First-principles data

r²SCAN+rVV10 gives LuAu<sub>2</sub> [I4/mmm, tetragonal] (without spin polarization) a formation energy of -0.92 eV/atom.
r²SCAN predicts that RbNaAg<sub>2</sub>H<sub>4</sub> [I-4, tetragonal] has a formation energy of -0.06 eV/atom.
r²SCAN predicts that Fe2AsS3 [Pm] has a formation energy of -0.41 eV/atom.
r²SCAN gives Cs<sub>5</sub>GdO<sub>4</sub> [Pbca, orthorhombic] a formation energy of -1.75 eV/atom.
GGA-PBE gives KNi<sub>3</sub>Sn<sub>5</sub> [P6/mmm, hexagonal] a formation energy of -0.21 eV/atom.
r²SCAN+U gives MnCl2 [P-3m1] a formation energy of -1.64 eV/atom. In experiments on MnCl2 (scacchite, R-3m), the formation enthalpy is -481.3 kJ/mol (298.15 K).
r²SCAN+rVV10 predicts that La<sub>2</sub>IrSn [I4/mmm, tetragonal] has a formation energy of -0.56 eV/atom.
r²SCAN+rVV10 predicts that elpasolite Cs2NaLuCl6 [Fm-3m] has a formation energy of -2.52 eV/atom. When it is measured, the formation enthalpy is -2390 kJ/mol (ideal cryolite (elpasolite), cubic, single crystal, 298 K, solution calorimetry with thermochemical cycle).
rev-vdW-DF2 gives CaPb<sub>2</sub>I<sub>6</sub> [R-3m, rhombohedral] a formation energy of -0.98 eV/atom.
r²SCAN+rVV10 predicts that YMgI5 [P2/m] has a formation energy of -1.35 eV/atom.
r²SCAN gives LiVO<sub>2</sub>(OH)<sub>2</sub> [Fdd2, orthorhombic] (without spin polarization) a formation energy of -1.90 eV/atom.
HSE06+D3 gives Pb<sub>2</sub>GeClF<sub>5</sub> [Cm, monoclinic] a formation energy of -2.12 eV/atom.
r²SCAN gives RbBaNbS<sub>4</sub> [Pnma, orthorhombic] a formation energy of -1.71 eV/atom.
r²SCAN gives Na<sub>5</sub>Ba<sub>2</sub>LaO<sub>6</sub> [Cm, monoclinic] a formation energy of -2.15 eV/atom.
r²SCAN gives PuMgNi [Cmcm, orthorhombic] a formation energy of -0.14 eV/atom.
r²SCAN+rVV10 gives Ce<sub>2</sub>N<sub>2</sub>Te [C2/m, monoclinic] a formation energy of -1.78 eV/atom.